Simulation summary

sodium metaborate (space group R-3c, #167)
functional: PBE0
ΔE_f: -2.34 eV/atom
measured: formation enthalpy = -975.7 kJ/mol (298 K)

alpha-tellurium dioxide
functional: r2SCAN+D3
ΔE_f: -1.09 eV/atom
measured: formation enthalpy = -77.3 kcal/mol, or -1.12 eV/atom (298 K)

C14 LaOs2
functional: MACE-MPA-0 (a learned potential that was trained on PBE), at its own relaxed structure and not DFT's
ΔE_f: -0.07 eV/atom

LaAu (space group Pnma, #62)
functional: AM05
ΔE_f: -0.77 eV/atom

L21 Pd2TiIn
functional: r2SCAN+D4
ΔE_f: -0.63 eV/atom

calcite-type nickel carbonate
functional: HSE06
ΔE_f: -1.52 eV/atom
measured: formation enthalpy = -689.1 kJ/mol (single crystal, 298 K)

ScAg2 (space group I4/mmm, #139)
functional: r²SCAN
ΔE_f: -0.30 eV/atom

Al2W3O12 (space group Pbcn)
functional: revTPSS
ΔE_f: -2.35 eV/atom

FeBr2 (space group P-3m1)
functional: PBE
ΔE_f: -0.43 eV/atom
measured: formation enthalpy = -60.02 kcal/mol (298 K)

BaCu2GeS4 (space group P3121, #152)
functional: r²SCAN
ΔE_f: -0.97 eV/atom

calcium tungstate (space group I41/a, #88)
functional: PBE+U
ΔE_f: -2.76 eV/atom
measured: formation enthalpy = -1641 kJ/mol (tetragonal)

BaMn2P2 (space group I4/mmm, #139)
functional: PBE+D3
ΔE_f: -0.85 eV/atom

SmBiW2O9 (space group Pnma, #62)
functional: LAK
ΔE_f: -2.58 eV/atom

CsGdZnTe3 (space group Cmcm, #63)
functional: r²SCAN
ΔE_f: -1.30 eV/atom

fluorite uranium dioxide
functional: RPBE
ΔE_f: -3.09 eV/atom
measured: formation enthalpy = -1085 kJ/mol (uraninite, 298.15 K, combustion calorimetry)

nickel sulfate (space group Cmcm, #63)
functional: rev-vdW-DF2
ΔE_f: -1.18 eV/atom
measured: formation enthalpy = -873 kJ/mol (powder, 298.15 K, calorimetry)

Re4Si7 (space group Cm, #8)
functional: optB86b-vdW
ΔE_f: -0.38 eV/atom

zirconium triiodide (space group Pmmn, #59)
functional: vdW-DF-cx
ΔE_f: -0.96 eV/atom
measured: ZrI3 (phase not stated): formation enthalpy = -397.48 kJ/mol (298 K)

hauerite (MnS2) (space group Pa-3)
functional: r2SCAN0
ΔE_f: -0.91 eV/atom
measured: formation enthalpy = -223.8 kJ/mol (hauerite, 298 K)

potassium iodide (space group Fm-3m, #225)
functional: PBEsol
ΔE_f: -1.47 eV/atom
measured: formation enthalpy = -327.9 kJ/mol, or -1.699 eV/atom (298 K)

monoclinic barium orthotitanate
functional: LAK
ΔE_f: -3.31 eV/atom
measured: formation enthalpy = -2233.4 kJ/mol (monoclinic, 298 K)

Na2CdGe2Se6 (space group Cc, #9)
functional: r2SCAN-L
ΔE_f: -0.69 eV/atom

lanthanum copper oxytelluride (space group P4/nmm, #129)
functional: PBE+D3
ΔE_f: -1.90 eV/atom

tetragonal tungsten disilicide
functional: PBE+D3
ΔE_f: -0.47 eV/atom
measured: formation enthalpy = -22.168 kcal/mol (298 K)

CsErZnTe3 (space group Cmcm, #63)
functional: B3LYP
ΔE_f: -1.33 eV/atom

Al2SiO4(OH)2 (space group Pnma)
functional: r²SCAN
ΔE_f: -2.61 eV/atom

BSb (space group F-43m)
functional: AM05
ΔE_f: 0.36 eV/atom

Sr2CuO2Br2 (space group I4/mmm, #139)
functional: HSEsol
ΔE_f: -2.13 eV/atom

BaV2O6·H2O (space group P212121, #19)
functional: LAK
ΔE_f: -2.45 eV/atom

PrNi5 (space group P6/mmm, #191)
functional: revPBE+D3
ΔE_f: -0.21 eV/atom
measured: formation enthalpy = -161 kJ/mol (298 K, uses interpolated dissolution enthalpy for Pr, aluminium solution calorimetry)

Heusler Ni2NbGa
functional: PBE+D3
ΔE_f: -0.38 eV/atom

vacancy-ordered double perovskite Rb2SnBr6 (space group Fm-3m)
functional: PBEsol
ΔE_f: -1.21 eV/atom